Computed values

With HSE06@PBE, we obtain for trigonal Al₂TeSe (P3m1) a calculated bandgap energy of 1.6 eV.
With rVV10, we obtain for a 2D sheet of GeSb₂Se₂Te₂ (-1% uniaxial strain in its plane, at right angles to a shortest lattice vector) a harmonic mean of the directional hole effective masses of 0.494 m_0, a strain energy of 0.519 meV atom⁻¹ and a σ2D (uniaxial, tensile positive) of -0.769 N/m.
Calculations on orthorhombic ZnGeO₂ (Cmc2₁) with TASK yield a calculated lowest direct band-gap energy E_dir of 3.051 eV.
With DFT-PBE, we obtain for tetragonal SnHf₂SiO₈ (I4̄m2) (-2.4% uniaxial strain along [110]) an effective mass of electrons of 0.54 m_0.
Calculations on WC-type NbN (P6̄m2) with DFT (LDA) (remark: doubtful: it includes the strain energy of another functional's geometry) yield a formation energy of -1.6 eV atom⁻¹. Experimentally, NbN (phase not stated) has a formation enthalpy of -237.7 kJ/mol (298 K).
Calculations on HfVN2 (P4/mmm) with DFT-PBEsol (remark: doubtful) yield a net magnetic moment μ of 0.1 μB/atom.
With PET-OMat-S (machine-learned potential), we obtain for ScZnSi (P-6m2) an atomic volume of 17 A^3/atom.
With RPBE, we obtain for zinc-blende BiGa (-3% biaxial strain in the (110) plane, other dimensions held) a minimum optical phonon frequency ω_min at the Γ point (imaginary modes negative) of 180.8 1/cm.
Calculations on wurtzite SnC (P63mc) with HSE06@PBE yield a calculated lowest direct band-gap energy E_dir of 1.730 eV.
Calculations on cubic CoRh (Pm3̄m) with DFT (LDA) yield a formation energy of 0.3 eV atom⁻¹.
Calculations on orthorhombic AlIrCoTi (Pmmm) (+2% biaxial strain in the (010) plane) with DFT-PBE (remark: doubtful) yield an average DOS within approximately ±0.2 eV of the Fermi level of 0.493 states/eV per atom and a strain energy of 10.06 meV atom⁻¹.
Calculations on rhombohedral AlScLu₂O₆ (R3̄) (+2.25% shear strain between [1-100] and [0001]) with DFT-PBEsol yield a strain energy of 1.114 meV atom⁻¹ and a shearing stress of 1.410 GPa.
Calculations on orthorhombic FeBaF₄ (Cmc2₁) with DFT-PBEsol yield a highest spin magnetic moment among all atomic sites of 3.342 μ_B. Experimentally, it has an ordered moment of 4.2 μB (for Fe).
Calculations on trigonal Ta₃Ti₃C₄Si₂ (P3m1) (+1.5% biaxial strain in the (10-10) plane) with DFT-PBEsol yield a cell parameter along the c axis of 17.95 Å, a crystal density of 8.809 g/cm³, an avg. NN distance rNN of 2.230 Å, a smallest first-neighbour distance of tantalum of 2.150 Å, a maximum first-shell Ta–neighbour separation r_max of 2.232 Å and an out-of-plane strain normal to (101̄0) of -1.276 %.
Calculations on trigonal HfSSe (P3̄m1) (at 2 GPa) with PBE+D3(BJ) yield a minimum optical phonon frequency ω_min at the Γ point (imaginary modes negative) of 31.49 1/cm.
Calculations on monoclinic Ni₅Ba₂Ge₄ (C2/m) (-1.6% biaxial strain in the (010) plane) with PET-OMat-S (machine-learned potential) yield a strain energy of 4.498 meV atom⁻¹ and a mean in-plane normal stress in the tension-positive convention of -2.383 GPa.
Calculations on monoclinic Ni₂Zr₂GeSi₃ (Pm) with WC yield an average DOS within approximately ±0.2 eV of the Fermi level of 0.571 states/eV per atom.
With PET-OMAD-S (machine-learned potential), we obtain for orthorhombic NbTi₂CN₂ (Imm2) a minimum optical phonon frequency ω_min at the Γ point (imaginary modes negative) of 194.7 1/cm.
With DFT-PBE, we obtain for rhombohedral Pb₂SSe (R3m) a formation energy of -0.4 eV atom⁻¹.
With GLLB-SC, we obtain for a sheet of WMoTe4 a harmonic mean of the directional hole effective masses of 0.485 m_0.
With rev-vdW-DF2, we obtain for Zn5Ge3O8 (Cm) (at 1 GPa) (remark: doubtful: the gap is so narrow that the bands may be inverted) a harmonic mean of the directional hole effective masses of 1.616 m_0.
With DFT-PBE, we obtain for Na3CoO3 (I-43m) (-1.5% uniaxial strain along [001]) an atomic volume of 16 A^3/atom. Measurements on unstrained Na3CoO3 (P-1) find a volume of 13.78 Å³/atom (diffraction).
With DFT-PBE, we obtain for monoclinic NiPtSi₂ (P2₁) (+3% biaxial strain in the (001) plane) (remark: doubtful) a strain energy of 11.38 meV atom⁻¹.
Calculations on orthorhombic WVTi₂Si₈ (C222) (-2% biaxial strain in the (001) plane) with DFT-r2SCAN yield a maximum first-shell W–neighbour separation r_max of 2.730 Å and an out-of-plane strain normal to (001) of 0.723 %.